With vdW-DF-C09, we obtain for HAlO2 in Cmc2_1 a theoretical widest gap near the Fermi level of 5.318 eV and a theoretical gap between filled and empty levels of 5.318 eV.
Calculations on CdI2-type SnSe2 with PBE+D3(BJ) yield a theoretical widest gap near the Fermi level of 0.292 eV and a theoretical gap between filled and empty levels of 0.292 eV. When it is measured, the band gap is 1.0 eV (1T layered hexagonal (trigonal), optical absorption).
Calculations on Ba substituting for Sr in SrCaTi2O6 in I-42m (1 in 4) with HSEsol yield a theoretical widest gap near the Fermi level of 3.538 eV and a theoretical gap between filled and empty levels of 3.538 eV.
Calculations on GaAlO3 in R3c with PBE0@PBE yield a theoretical widest gap near the Fermi level of 6.435 eV and a theoretical gap between filled and empty levels of 6.435 eV. Measurements on GaAlO3 (alloy, R-3c) find a band gap of 6.45 eV (film, XPS energy-loss onset).
Calculations on Si incorporated on the B sublattice in BP in I-4m2 (+1.5% (001) epitaxial strain, dopant fraction 1/16) with r2SCAN yield a theoretical widest gap near the Fermi level of 1.172 eV and a theoretical gap between filled and empty levels of 0.000 eV. Experimentally, undoped BP (F-43m) has a band gap of 2.0 eV (298 K).
With HSE06@PBE, we obtain for Zr incorporated on the Hf sublattice in hafnon (HfSiO4) (1 of 6 replaced) a theoretical widest gap near the Fermi level of 6.845 eV and a theoretical gap between filled and empty levels of 6.845 eV. When undoped HfSiO4 (amorphous) is measured, the band gap is 6.0 eV.
With r2SCAN, we obtain for Nb incorporated on the Hf sublattice in HfO2 in Pca2_1 (1 of 8 replaced) a theoretical widest gap near the Fermi level of 3.224 eV and a theoretical gap between filled and empty levels of 0.494 eV. Experiment gives undoped HfO2 (amorphous) a band gap of 5.7 eV (electron energy loss spectroscopy).
With PBEsol+D3, we obtain for cuprite (Cu2O) a theoretical widest gap near the Fermi level of 0.562 eV and a theoretical gap between filled and empty levels of 0.562 eV. Experimentally, Cu2O (Pn-3m) has a band gap of 2.17 eV (0 K).
With LDA, we obtain for neutral H at an interstitial site in stishovite (SiO2) (24-atom simulation cell) a theoretical widest gap near the Fermi level of 5.445 eV and a theoretical gap between filled and empty levels of 0.000 eV. Measurements on undoped SiO2 (P42/mnm) find an optical gap of 8.75 eV (single crystal, 290 K, optical absorption threshold).
With SCAN, we obtain for Ge3N4 in I-43d a theoretical widest gap near the Fermi level of 2.141 eV and a theoretical gap between filled and empty levels of 2.141 eV.
Calculations on ordered CdS0.5Se0.5 in R3m with PBEsol yield a theoretical widest gap near the Fermi level of 0.601 eV and a theoretical gap between filled and empty levels of 0.601 eV.
With MS2, we obtain for Cl incorporated on the S sublattice in MgPbSSe in Cm (-1.6% equibiaxial strain parallel to (11-20), Cl doping level 25%) a theoretical widest gap near the Fermi level of 0.703 eV and a theoretical gap between filled and empty levels of 0.000 eV.
Calculations on a neutral Ge-on-Si antisite in ordered Si0.5Ge0.5 in Imm2 (-1.2% biaxial strain in the (110) plane, 32-atom supercell) with PBE yield a theoretical widest gap near the Fermi level of 0.445 eV and a theoretical gap between filled and empty levels of 0.445 eV. Measurements on Si0.5Ge0.5 (alloy, amorphous) find an optical gap of 1.43 eV (film, hydrogenated a-Si,Ge:H, about 50 at.% Ge, magnetron sputtered, Tauc plot).
Calculations on WMoO6 in P4mm with HSE06 yield a theoretical widest gap near the Fermi level of 1.128 eV and a theoretical gap between filled and empty levels of 1.128 eV.
Calculations on a neutral N vacancy (site 6 of 8) in In3Al5N8 in Pm (32-atom cell) with PBEsol (remark: doubtful) yield a theoretical widest gap near the Fermi level of 1.898 eV.
With TPSS, we obtain for Ge incorporated on the Si sublattice in beta-Si3N4 in P6_3/m (1 of 12 replaced) a theoretical widest gap near the Fermi level of 4.248 eV and a theoretical gap between filled and empty levels of 4.248 eV. As measured, undoped Si3N4 (γ, spinel, Fd-3m) has a band gap of 5.05 eV.